Computed values

Experimentally, Bi2Se2Te (R-3m) has a volume of 29.43 Å³/atom (diffraction). PBE+D3(BJ) predicts that skippenite (Bi$_{2}$Se$_{2}$Te) has an average volume per atom of 30 Å3/atom.

PET-MAD-S 1.6 (machine-learned potential) gives a (100)-oriented surface of hafnium zirconium nitride Hf$_{3}$Zr$_{2}$N$_{5}$ (C2/m) (9.3 Å film) a surface formation energy of 2.6 J/m².

DFT-PBE gives a (010)-oriented surface of AgInSn intermetallic (Amm2) (5.2 Å film) a DOS near E$_{F}$ (about ±0.2 eV) of 0.497 states/eV per atom.

DFT-PBEsol predicts that BaPbAlTaO$_{6}$ (F$\bar{4}$3m) has an average volume per atom of 12 Å3/atom.

DFT-PBEsol gives Hg$_{4}$Mg$_{5}$ZnS$_{4}$Te$_{6}$ (Pm) a ρ$_{calc}$ of 5.350 g/cm3, an average distance from each atom to its closest neighbor of 2.622 Å, a unit cell dimension a of 7.530 Å, a cell parameter along the b axis of 4.344 Å, a cell parameter along the c axis of 18.05 Å and a β (conventional cell) of 98.03 degrees.

DFT-PBE gives rock-salt HfC (Fm-3m) a DOS near E$_{F}$ (about ±0.4 eV) of 0.141 states/eV per atom.

HSE06@PBE gives Pb$_{2}$STe (C2/m) a calculated direct gap E$_{g}$,dir of 0.886 eV.

revPBE gives the (100) surface of RhTe2 (Pnnm) (10.8 Å film) a work function Φ of 4.4 eV.

TPSS predicts that the (100) surface of ZnCl2 (Pna21) (6.4 Å film) has a calculated direct gap E$_{g}$,dir of 4.757 eV.

Experimentally, InAs (F-43m) has a volume of 27.79 Å³/atom (diffraction). PET-OMat-S (machine-learned potential) gives InAs (Cmc21) an average volume per atom of 30 Å3/atom.

DFT-r2SCAN predicts that a neutral W-on-Ta antisite in TaWMoP3 (P3m1) (24-atom cell) has a DOS near E$_{F}$ (about ±0.4 eV) of 0.398 states/eV per atom.

DFT-r2SCAN predicts that the neutral N$_\text{C}$ defect in Hf$_{2}$CN (P4/mmm) (32-atom cell) has a DOS near E$_{F}$ (about ±0.4 eV) of 0.223 states/eV per atom.

Experimentally, MgTi2O5 (Cmcm) has a volume of 11.37 Å³/atom (diffraction). MACE-MPA-0 (machine-learned potential) predicts that pseudobrookite-type MgTi$_{2}$O$_{5}$ has an average volume per atom of 12 Å3/atom.

SevenNet-0 (machine-learned potential) predicts that a (0001)-oriented surface of C40 TaGe$_{2}$ (4.5 Å film) has a surface formation energy of 1.1 J/m².

SCAN predicts that Ge$_{3}$Si (P$\bar{1}$) has a calculated width of the largest electronic gap close to E$_{F}$ of 0.531 eV and a calculated energy of the lowest unoccupied state relative to the highest occupied state of 0.531 eV.

PET-OMat-S (machine-learned potential) predicts that a (001)-oriented surface of tungsten germanide WGe (P2$_{1}$3) (10.0 Å film) has a surface formation energy of 1.7 J/m².

PBE+D3(BJ) gives As substituting for Se (site 2 of 3) in Ga4TeSe3 (P3m1) (16.7% As) a calculated energy of the lowest unoccupied state relative to the highest occupied state of 0.000 eV.

DFT (LDA) predicts that a (10$\bar{1}$0)-oriented surface of AgHF$_{2}$ (R$\bar{3}$m) (8.9 Å film) has an ionisation energy of 6.7 eV.

PBE+D3(BJ) predicts that a (110)-oriented surface of cadmium telluride CdTe (9.4 Å film) (remark: doubtful: it includes the strain energy of another functional's geometry) has a surface formation energy of 0.4 J/m².

optB88-vdW gives SrZnOS (Cmcm) an average volume per atom of 18 Å3/atom.

In the lab, ScN (Fm-3m) shows a volume of 11.46 Å³/atom (diffraction). DFT-PBE gives rock-salt ScN (Fm$\bar{3}$m) an average volume per atom of 11 Å3/atom.

SCAN predicts that an atomically thin sheet of 2H-WTe$_{2}$ (1 layer) (remark: doubtful: it includes the strain energy of another functional's geometry) has a ΔH$_{f}$ of 0.0 eV atom⁻¹.

DFT-PBEsol predicts that the (110) surface of IrPtGeSi (Pmc21) (9.3 Å film) has a DOS near E$_{F}$ (about ±0.2 eV) of 0.454 states/eV per atom.

DFT (LDA) gives an atomically thin sheet of titanium molybdenum telluride TiMoTe$_{4}$ (C2/m) (2 layers) a calculated VBM–CBM gap of 0.0 eV.

DFT-HSE06 predicts that Si2CSn (Pmn21) has a calculated VBM–CBM gap of 0.9 eV.

DFT-r2SCAN gives the Sn$_\text{Al}$ defect (next to 8 Al and 4 Nb) in TiNbAl$_{6}$ intermetallic (P4/mmm) (1 in 24) a unit cell dimension a of 3.843 Å, a cell parameter along the c axis of 8.616 Å, a ⟨d⟩ from the doped site to its 12 NNs of 2.887 Å and a ΔV/V (per-atom volumes) of 1.488 %.

DFT-r2SCAN predicts that the (100) surface of Ba2PdO3 (Immm) (7.7 Å film) has a CBM depth below vacuum of 1.8 eV.

DFT-HSE06 predicts that an atomically thin sheet of WMoSSe$_{3}$ (Cm) (1 layer) (remark: doubtful) has a CBM depth below vacuum of 3.8 eV.

PET-OMAD-S (machine-learned potential) predicts that the copper silver bromide CuAgBr$_{2}$ (R3m) has a ΔH$_{f}$ of -0.3 eV atom⁻¹.

MACE-MPA-0 (machine-learned potential) predicts that the (110) surface of zinc-blende NbN (F-43m) (10.1 Å film) has a surface formation energy of 0.9 J/m².

AM05 predicts that the neutral V$_\text{Mg}$ defect (site 1 of 2) in SrMg$_{2}$ intermetallic (P6$_{3}$/mmc) (36-atom cell) has a DOS near E$_{F}$ (about ±0.4 eV) of 0.712 states/eV per atom.

DFT-r2SCAN predicts that the neutral V$_\text{Sn}$ defect in tin silicide SnSi$_{7}$ (Pmm2) (32-atom cell, Si-rich) (remark: doubtful: it includes the strain energy of another functional's geometry) has an energy of formation of 3.7 eV.